PBE run on AsCr₂P(100) surface (Pmn2₁), 9.3 Å thick layer (remark: doubtful) finished: density of states within about 0.2 eV of the Fermi level = 0.991 states/eV per atom
rev-vdW-DF2 run on CrAsBr (P3m1) finished: volume = 21.8 Å³/atom
PBE run on 1T-titanium(IV) selenide, nanosheet, number of layers: 2 finished: density of states within about 0.2 eV of the Fermi level = 0.283 states/eV per atom
r²SCAN run on SSb₆Sc₂SeTe₁₀, nanosheet (remark: doubtful) finished: electron affinity = 4.00 eV
LDA run on zirconium oxide (P4₂/nmc) finished: lattice constant a = 3.557 Å, lattice constant c = 5.111 Å [experiment: a = 3.596, c = 5.177 Å (diffraction)]
r²SCAN+D4 run on LiO4I (I41/a), sheet, 1 layer finished: ionization potential = 8.93 eV
revPBE run on rutile tungsten(IV) oxide(100) surface (P4₂/mnm), 5.0 Å thick layer finished: density of states within about 0.2 eV of the Fermi level = 0.540 states/eV per atom
PBE+D3(BJ) run on Mo₂S₃Se (Cm), nanosheet, 1 monolayer finished: mean distance to the nearest neighbour = 2.421 Å, height between the outermost atoms = 3.292 Å, lattice constant a = 3.184 Å, lattice constant b = 5.508 Å
PBEsol run on aluminium antimonide, (110)-oriented film, around 8 angstroms thick, outermost antimony swapped out for bismuth finished: density of states within about 0.2 eV of the Fermi level = 0.353 states/eV per atom
r²SCAN run on Al₄CuO₈Zn (F4̄3m) finished: theoretical band gap = 0.00 eV
LDA run on SnGe3SSe3 (R3m), sheet, 1 layer (remark: doubtful) finished: work function = 5.26 eV
PET-OMat-S (machine-learned potential) run on Ge6STe5 (P1), In substituting for Ge (site 1 of 6), 1 in 12 (remark: doubtful) finished: substitution energy = -0.23 eV